DFT results

Ca₂Mn₂N (space group No. 123); DFT-PBE; unit-cell parameter a: 5.060 Å; lattice parameter c: 3.743 Å; D_calc: 3.536 g/cc; ⟨dNN⟩: 2.390 Å; shortest Mn–X distance (X in the first shell): 1.872 Å; longest Mn–X distance (X = first-shell neighbor): 3.147 Å
Lu2CdS4 (space group Fd-3m); optB88-vdW; formation enthalpy: -1.9 eV atom⁻¹
BaPb2Bi2 (space group P-3m1); DFT-PBE; c44: 10.27 GPa; Poisson's ratio νH in the Hill approximation: 0.412; vL (polycrystal): 1.933 km/s; aggregate shear-wave velocity VS: 0.748 km/s; Debye characteristic temperature from elastic data: 72.77 K
MnFe₂ (space group No. 67), +2.4% biaxial strain parallel to (100); DFT-PBEsol; magnetic moment: 1.7 μB/atom
Li₂VOsO₆ (space group No. 146); MACE-MPA-0 (machine-learned potential); volume per atom: 10 Å³/atom
AlB₃N₂P₂, 2D sheet, both in-plane lattice constants changed by +1.5%; DFT-PBEsol (remark: doubtful); electron affinity (EA): 3.7 eV
wurtzite AlN (space group No. 186), -1.5% [112̄0] uniaxial strain; DFT-PBEsol (remark: without LO-TO splitting); highest phonon wavenumber at q = 0 (without LO–TO splitting): 720 cm^-1 [experimental value: AlN (F-43m): highest zone-centre phonon 646 cm⁻¹ (film, infrared spectroscopic ellipsometry)]
Mn2BiCl (space group P3m1); revPBE; magnetic moment: 0.0 μB/atom